Task: estimate the r2SCAN+rVV10 result for trigonal Ga2Mn2S5 (#164).
Answer: rate of change of the top mode's frequency with pressure 5.0 cm-1/GPa, γi of the highest-frequency mode 0.49, γ_min for phonon modes with ω ≥ 50 cm-1 -0.9 and bulk modulus (K) 44 GPa

Q: What does r²SCAN give for tetragonal VBO4 (#82)?
A: The rate of change of the top mode's frequency with pressure is -15.5 cm-1/GPa, the γi of the highest-frequency mode is -0.25, the γ_min for phonon modes with ω ≥ 50 cm-1 is -0.25 and the bulk modulus (K) is 17 GPa.

Task: estimate the r²SCAN result for orthorhombic Ho2SiO4S (#57).
Answer: rate of change of the top mode's frequency with pressure 4.5 cm-1/GPa, γi of the highest-frequency mode 0.46, γ_min for phonon modes with ω ≥ 50 cm-1 -1.0 and bulk modulus (K) 102 GPa

Q: What does r²SCAN give for CuTe2 (Pa-3)?
A: The rate of change of the top mode's frequency with pressure is -1.2 cm-1/GPa, the γi of the highest-frequency mode is -0.40, the γ_min for phonon modes with ω ≥ 50 cm-1 is -0.4 and the bulk modulus (K) is 54 GPa.

Task: estimate the r²SCAN result for trigonal SrSiTeO6 (#149).
Answer: rate of change of the top mode's frequency with pressure 5.0 cm-1/GPa, γi of the highest-frequency mode 0.74, γ_min for phonon modes with ω ≥ 50 cm-1 0.12 and bulk modulus (K) 112 GPa

Q: What does r²SCAN give for WC-type MoN (P-6m2)?
A: The rate of change of the top mode's frequency with pressure is 2.5 cm-1/GPa, the γi of the highest-frequency mode is 1.82, the γ_min for phonon modes with ω ≥ 50 cm-1 is 1.82 and the bulk modulus (K) is 367 GPa.
When MoN (hexagonal delta, P63mc) is measured, the bulk modulus is 335 GPa (powder, synchrotron XRD in diamond-anvil cell).

Q: What does r2SCAN+rVV10 give for In5Bi3 (I4/mcm)?
A: The rate of change of the top mode's frequency with pressure is 5.8 cm-1/GPa, the γi of the highest-frequency mode is 2.60, the γ_min for phonon modes with ω ≥ 50 cm-1 is 2.2 and the bulk modulus (K) is 47 GPa.

Q: What does r²SCAN give for CdZn3Se4 (P-43m)?
A: The rate of change of the top mode's frequency with pressure is 6.8 cm-1/GPa, the γi of the highest-frequency mode is 2.03, the γ_min for phonon modes with ω ≥ 50 cm-1 is -1.7 and the bulk modulus (K) is 61 GPa.

Task: estimate the r²SCAN result for tetragonal TiPbO3.
Answer: rate of change of the top mode's frequency with pressure -21.9 cm-1/GPa, γi of the highest-frequency mode -1.22, γ_min for phonon modes with ω ≥ 50 cm-1 -1.7 and bulk modulus (K) 41 GPa
Experiment gives it a bulk modulus of 81.56 GPa.

Q: What does r2SCAN+rVV10 give for luzonite-type GaIn3As4 (#215)?
A: The rate of change of the top mode's frequency with pressure is 6.1 cm-1/GPa, the γi of the highest-frequency mode is 1.64, the γ_min for phonon modes with ω ≥ 50 cm-1 is -2.1 and the bulk modulus (K) is 63 GPa.

Q: What does r²SCAN give for tetragonal GaZn2AgSe4 (#121)?
A: The rate of change of the top mode's frequency with pressure is 6.1 cm-1/GPa, the γi of the highest-frequency mode is 1.51, the γ_min for phonon modes with ω ≥ 50 cm-1 is -0.2 and the bulk modulus (K) is 62 GPa.

Q: What does r2SCAN+rVV10 give for orthorhombic CdHg2Te2S (#36)?
A: The rate of change of the top mode's frequency with pressure is 10.0 cm-1/GPa, the γi of the highest-frequency mode is 1.77, the γ_min for phonon modes with ω ≥ 50 cm-1 is 1.2 and the bulk modulus (K) is 48 GPa.

Task: estimate the r²SCAN result for cubic Zn7MgSe8 (#216).
Answer: rate of change of the top mode's frequency with pressure 7.5 cm-1/GPa, γi of the highest-frequency mode 1.51, γ_min for phonon modes with ω ≥ 50 cm-1 -1.5 and bulk modulus (K) 63 GPa

Q: What does r2SCAN+rVV10 give for 2H-WTe2?
A: The rate of change of the top mode's frequency with pressure is 2.1 cm-1/GPa, the γi of the highest-frequency mode is 0.28, the γ_min for phonon modes with ω ≥ 50 cm-1 is 0.17 and the bulk modulus (K) is 34 GPa.

Q: What does r²SCAN give for orthorhombic MgCa4Si2N6 (#70)?
A: The rate of change of the top mode's frequency with pressure is 6.9 cm-1/GPa, the γi of the highest-frequency mode is 0.78, the γ_min for phonon modes with ω ≥ 50 cm-1 is 0.22 and the bulk modulus (K) is 106 GPa.

Task: estimate the r2SCAN+rVV10 result for hexagonal CdSe.
Answer: rate of change of the top mode's frequency with pressure 5.7 cm-1/GPa, γi of the highest-frequency mode 1.64, γ_min for phonon modes with ω ≥ 50 cm-1 0.7 and bulk modulus (K) 54 GPa
As measured, CdSe (P63mc) has a bulk modulus of 53 GPa.

Task: estimate the r²SCAN result for monoclinic Ti2ZnCaO6 (#15).
Answer: rate of change of the top mode's frequency with pressure 6.0 cm-1/GPa, γi of the highest-frequency mode 0.62, γ_min for phonon modes with ω ≥ 50 cm-1 -1.1 and bulk modulus (K) 87 GPa

Q: What does r²SCAN give for tetragonal Al8Cu4Yb (#139)?
A: The rate of change of the top mode's frequency with pressure is 6.2 cm-1/GPa, the γi of the highest-frequency mode is 1.73, the γ_min for phonon modes with ω ≥ 50 cm-1 is 1.1 and the bulk modulus (K) is 110 GPa.

Task: estimate the r²SCAN result for L12 CuNi3.
Answer: rate of change of the top mode's frequency with pressure 3.2 cm-1/GPa, γi of the highest-frequency mode 2.23, γ_min for phonon modes with ω ≥ 50 cm-1 1.83 and bulk modulus (K) 206 GPa

Task: estimate the r²SCAN result for orthorhombic BiYO3 (#62).
Answer: rate of change of the top mode's frequency with pressure 4.8 cm-1/GPa, γi of the highest-frequency mode 1.06, γ_min for phonon modes with ω ≥ 50 cm-1 -0.4 and bulk modulus (K) 122 GPa

Q: What does r²SCAN give for BiCuOTe (P4/nmm)?
A: The rate of change of the top mode's frequency with pressure is 6.9 cm-1/GPa, the γi of the highest-frequency mode is 1.38, the γ_min for phonon modes with ω ≥ 50 cm-1 is 0.97 and the bulk modulus (K) is 75 GPa.

Q: What does r2SCAN+rVV10 give for tetragonal BeHg3Te4 (#121)?
A: The rate of change of the top mode's frequency with pressure is 16.5 cm-1/GPa, the γi of the highest-frequency mode is 1.85, the γ_min for phonon modes with ω ≥ 50 cm-1 is 1.4 and the bulk modulus (K) is 47 GPa.

Task: estimate the r²SCAN result for tetragonal In2Pt8As (#123).
Answer: rate of change of the top mode's frequency with pressure 3.0 cm-1/GPa, γi of the highest-frequency mode 2.80, γ_min for phonon modes with ω ≥ 50 cm-1 2.4 and bulk modulus (K) 213 GPa

Task: estimate the r²SCAN result for hexagonal MnScGe (#189).
Answer: rate of change of the top mode's frequency with pressure 5.0 cm-1/GPa, γi of the highest-frequency mode 1.78, γ_min for phonon modes with ω ≥ 50 cm-1 0.8 and bulk modulus (K) 92 GPa